[r2SCAN meta-GGA] orthorhombic calcium chromium oxide (Ca5Cr3O12) in Pnma, No. 62: bulk modulus = 64 GPa
[r2SCAN meta-GGA] monoclinic BMgNaO3 in C2/c, No. 15: E_f = -2.6 eV per atom
[r²SCAN+U] monoclinic MnO6RbWY in P2_1, No. 4: mean atomic volume = 14 Å^3/atom
[r2SCAN meta-GGA] trigonal cadmium zinc oxide (CdZn3O4) in P3m1, No. 156: magnetic moment = 0.0 μB/atom
[r2SCAN meta-GGA] Ag3InGa2Se6 in I-4: E_f = -0.5 eV per atom
[r2SCAN meta-GGA] B2 AlSc in Pm-3m, No. 221: modulus of elasticity in shear = 47 GPa, Young's modulus = 118 GPa
[r²SCAN+rVV10] A15 IrTi3 in Pm-3n, No. 223, (110)-oriented surface: surface energy σ = 2.5 J/m²
[r2SCAN meta-GGA] 3R-copper gallium oxide: magnetic moment = 0.0 μB/atom
[r2SCAN meta-GGA] hexagonal Y-Mg-Al compound Y5MgAl3 in P6_3/mcm, No. 193: rms electron velocity at the Fermi level = 2.44 10⁵ m/s, plasma frequency for light polarized along a = 1.81 eV, b-axis plasma frequency = 1.81 eV, plasma energy along the c direction = 2.75 eV
[the study of adsorption in HSE06 (starting from r²SCAN's structures)] tetragonal Al2SiTe in I-42d, No. 122, (110)-oriented surface: E_ads of CO (HSE06) = -0.49 eV
[r2SCAN meta-GGA] cubic Hf-W-Tc compound HfWTc2 in Fm-3m, No. 225, (211)-oriented surface: vacuum work function = 3.9 eV
[r2SCAN meta-GGA] orthorhombic La3N2Sb in Pmmn, No. 59: mean atomic volume = 25 Å^3/atom
[r²SCAN+U+rVV10] orthorhombic CrFO in Pmmn, No. 59: E_f = -2.6 eV per atom
[r²SCAN+U+rVV10] tetragonal cesium nickel oxide (Cs2NiO2) in I4/mmm, No. 139, (211)-oriented surface: surface energy σ = 0.3 J/m²
[r²SCAN+rVV10] tetragonal Th-Cu-Al compound ThCu4Al8 in I4/mmm, No. 139: E_f = -0.3 eV per atom
[r²SCAN+rVV10] tetragonal tin disulfide in I4/mcm, No. 140: bulk modulus = 61 GPa; vs experiment: SnS2 (berndtite, P-3m1): bulk modulus = 29 GPa (single crystal, linear P-V fit to 5 GPa, static compression)
[r²SCAN+rVV10] triclinic RbSb2Se4 in P-1, No. 2, neutral Se-site vacancy (V_Se): change in total supercell magnetisation on introducing a vacancy = 0.00 μ_B
[r2SCAN meta-GGA] orthorhombic Cu-Al-Sn compound Cu48AlSn15 in Fmm2, No. 42 (remark: metallic, and in good metals electrons carry most of the heat): average sound velocity vm = 2.55 km s⁻¹, longitudinal sound velocity along the fastest direction = 4.88 km s⁻¹, lowest elastic wave velocity along any direction = 2.06 km s⁻¹, Zac (polycrystalline) = 41.2 MRayl, κ_min (Cahill, 300 K) = 0.80 W/mK
[HSE06 hybrid DFT] chalcopyrite CuGaTe2 in I-42d: computed min. direct gap = 1.38 eV, computed SOC-corrected band gap = 1.13 eV; vs experiment: band gap = 1.18 eV (chalcopyrite), band gap = 1.24 eV (at about 300 K)
[r2SCAN meta-GGA] rock-salt zirconium carbide in Fm-3m, No. 225, dilute limit of Y doping: solution energy of Y = -0.17 eV, E_sol(Y) at the solubility limit = 0.75 eV, Y impurity relaxation volume Ω_rel = 5.2 Å^3
[r²SCAN+rVV10] CuAlTeSe in I212121: E_f = -0.5 eV per atom
[r2SCAN meta-GGA] Cu2ZnSnSe4 in I-42m, (111) surface: surface energy σ = 0.5 J/m²
[HSE06 hybrid DFT] monoclinic calcium hafnium nitride (CaHf4N6) in C2/m, No. 12: computed VBM–CBM gap = 2.6 eV
[r2SCAN meta-GGA] rhombohedral Au-Cd compound Au2Cd3 in R-3m, No. 166, (10-10)-oriented surface: vacuum work function = 4.2 eV
[Boltzmann equation in PET-MAD, on a structure that the potential relaxed and DFT didn't] cubic BHf4N3 in Pm-3m, No. 221, temperature: 300 (remark: without scattering by electrons; metallic, and in good metals electrons carry most of the heat; the lattice part leaves out scattering by electrons, so may be too high): average lattice thermal conductivity at 300 K from the Boltzmann transport equation with a machine-learned potential = 29.45 W/mK, MLIP-BTE lattice thermal conductivity κL in the best-conducting direction at 300 K = 29.45 W/mK, LTC in the most thermally resistive direction at 300 K from the phonon Boltzmann equation with MLIP force constants = 29.45 W/mK, ratio of largest to smallest principal lattice thermal conductivity at 300 K from the phonon Boltzmann equation with a machine-learnt potential = 1.00, orientation-averaged phonon thermal conductivity at 300 K excluding phonon-isotope scattering (BTE with MLIP force constants) = 31.37 W/mK, κ_lat (a axis, 300 K, MLIP-BTE) = 29.45 W/mK
[GW (G₀W₀@r²SCAN)] cubic magnesium cadmium oxide (MgCd3O4) in P-43m, No. 215, start: r²SCAN: computed VBM–CBM gap = 2.0 eV
[r²SCAN+rVV10] orthorhombic B3NTi3 in Cmcm, No. 63: bulk modulus = 253 GPa
[r2SCAN meta-GGA] tetragonal Cr-Pd compound CrPd8 in I4/mmm, No. 139, (100)-oriented surface: vacuum work function = 4.7 eV
[r²SCAN+rVV10] monoclinic Ag2HgSSnTe3 in Cm, No. 8, neutral Te-site vacancy (V_Te): change in total supercell magnetisation on introducing a vacancy = 0.00 μ_B
[r²SCAN+rVV10] tetragonal In-Al-Bi compound InAlBi2 in I-42d, No. 122: magnetic moment = 0.0 μB/atom
[a fit to the RPA's screening (on r²SCAN's bands)] rhombohedral aluminum germanide (Al6Ge5) in R-3c, No. 167: screening wave vector = 1.20 Å⁻¹
[r2SCAN meta-GGA] D019 InTi3 in P6_3/mmc, No. 194, (20-21)-oriented surface: surface energy σ = 1.8 J/m²